formula & symmetry & case & method & remark & result & measured \\
\hline
IrTa9Sb2 & I4/mmm & - & r2SCAN, intrinsic part, bands filled at 300 K & - & collinear spin Hall conductivity from r2SCAN with spins parallel to the spin current 72 ħ/e S/cm; intrinsic spin Hall conductivity calculated with r²SCAN -247 ħ/e S/cm & - \\
TiHgO3 & R-3 & - & G0W0 with spin-orbit coupling & - & theoretical band gap 2.9 eV & - \\
B22P3S4 & P-3m1 & - & r2SCAN & - & K0 70 GPa & - \\
YN & P63/mmc & - & HSE06 & - & theoretical Eg^dir 1.32 eV; volumetric mass density 5.76 g/cm^3; decomposition energy ΔEd (compound minus competing phases) 365 meV/atom & YN (Fm-3m): smallest direct gap 1.45 eV (powder, optical absorption edge), density 5.89 g/cm³ (X-ray density) \\
PdKCsC2 & P3m1 & - & r2SCAN & - & volume 27 A^3/atom & - \\
AgPd4La(2 0 1) & Cmmm & - & r2SCAN & - & electron work function 4.0 eV & - \\
Zn3Cd3Nd2Ge3 & P-62m & - & r2SCAN, quasi-harmonic to first order & - & direction-averaged linear expansion coefficient αL(300 K) computed with the r2SCAN functional 16.6 ×10⁻⁶ K⁻¹; average linear thermal expansion coefficient from 300 to 1000 K calculated with r2SCAN 17.0 ×10⁻⁶ K⁻¹; mode-averaged Grüneisen parameter at 300 K calculated with the r²SCAN functional 1.97; r2SCAN thermal pressure coefficient at 300 K 3.85 MPa/K & - \\
NdMoN3 & Pna21 & - & r2SCAN & - & volume 13 A^3/atom & - \\
Mg4SiN4 & Cmcm & - & r2SCAN & - & volumetric mass density 2.97 g/cm^3; decomposition energy ΔEd (compound minus competing phases) 157 meV/atom; atomization energy per atom 4.37 eV atom⁻¹ & - \\
ZnHg2Tl2S4 & C2/c & - & r2SCAN+rVV10 & - & K0 30 GPa & - \\
YbBO3 & C2/c & (010) surface & r2SCAN & - & IP 6.5 eV & - \\
Cu2Ba(11-22) & P6/mmm & - & r2SCAN & - & surface energy σ 0.6 J/m^2 & - \\
TbTlSe2 & R-3m & - & HSE06 & 4f levels left out & theoretical Eg^dir 2.52 eV; theoretical band gap in the presence of spin-orbit coupling 1.68 eV & - \\
BeB2 & Cmcm & - & r2SCAN & - & volumetric mass density 2.21 g/cm^3; decomposition energy ΔEd (compound minus competing phases) -37 meV/atom; atomization energy per atom 5.50 eV atom⁻¹; total density of states (TDOS) at EF 0.08 per eV per atom & BeB2 (phase not stated): density 2.42 g/cm³ (pycnometry) \\
Al2H3F3 & R32 & - & DD-r2SCANH & - & excess of the smallest direct bandgap over the fundamental bandgap at the DD-r2SCANH level 0.05 eV & - \\
Nb4SnTe & P4mm & - & r2SCAN+rVV10 & - & volumetric mass density 8.49 g/cm^3; decomposition energy ΔEd (compound minus competing phases) 177 meV/atom; atomization energy per atom 5.63 eV atom⁻¹; total density of states (TDOS) at EF 0.72 per eV per atom & - \\